rhombohedral Ge3Si in R-3m, +1.5% (0001) biaxial strain
functional: PBE
volume per atom: 23.5 Å³/atom

MoSSe in Cm, at 0.5 GPa
functional: PBE+D3(BJ)
computed energy band gap: 0.65 eV
observed: MoSSe (P3m1): optical gap = 1.78 eV (film, 1 layer, 0 K, photoluminescence of the neutral exciton)

tetragonal InB2P2As in I-4m2
functional: PBEsol
remark: without LO-TO splitting
maximum zone-center phonon frequency (no LO-TO splitting): 667 cm-1

zinc-blende GaN
functional: Tersoff (force field)
remark: without LO-TO splitting
maximum zone-center phonon frequency (no LO-TO splitting): 788 cm-1
observed: highest zone-centre phonon = 552 cm⁻¹

InAgCs2I6 double perovskite
functional: HSE06
computed energy band gap: 0.20 eV

cubic TiVSi in F-43m
functional: PBEsol
magnetic moment per atom: 1.10 μB/atom

cubic W in Im-3m
functional: PBE
average Fermi velocity: 7.934 10⁵ m/s
polycrystalline shear modulus in the Voigt-Reuss-Hill approximation: 148.3 GPa
Hill Young's modulus E_H: 382.8 GPa
second-order elastic constant C11: 515.6 GPa
second-order elastic constant C12: 199.3 GPa
second-order elastic constant C44: 142.1 GPa
observed: shear modulus = 150 GPa (approximate), Young's modulus = 407 GPa (bcc, 298 K), C11 = 522.4 GPa (single crystal, 300 K), C12 = 203 GPa (cubic, single crystal, 298 K), C44 = 160.72 GPa (bcc, single crystal, 300 K, adiabatic)

rutile GeO2, uniaxially strained by +1.6% along [100], zero transverse strain
functional: PET-MAD-S 1.6 (machine-learned potential)
strain energy E_s: 2.281 meV per atom
uniaxial stress (tension positive): 4.815 GPa

orthorhombic BiGaNi2 in Pmn21, uniaxially strained by +1.5% along [001], zero transverse strain
functional: PW91
DOS within ~0.2 eV of E_F: 0.624 states/eV per atom

orthorhombic La3Ge7 in Cmmm
functional: PET-MAD-S 1.6 (machine-learned potential)
lowest ω_opt(Γ) (< 0 if imaginary): -91.92 cm-1

AlSe in C2/m
functional: rev-vdW-DF2
volume per atom: 25.7 Å³/atom

rhombohedral ZrHf4C4O in R3m
functional: MACE-MPA-0 (machine-learned potential)
volume per atom: 12.5 Å³/atom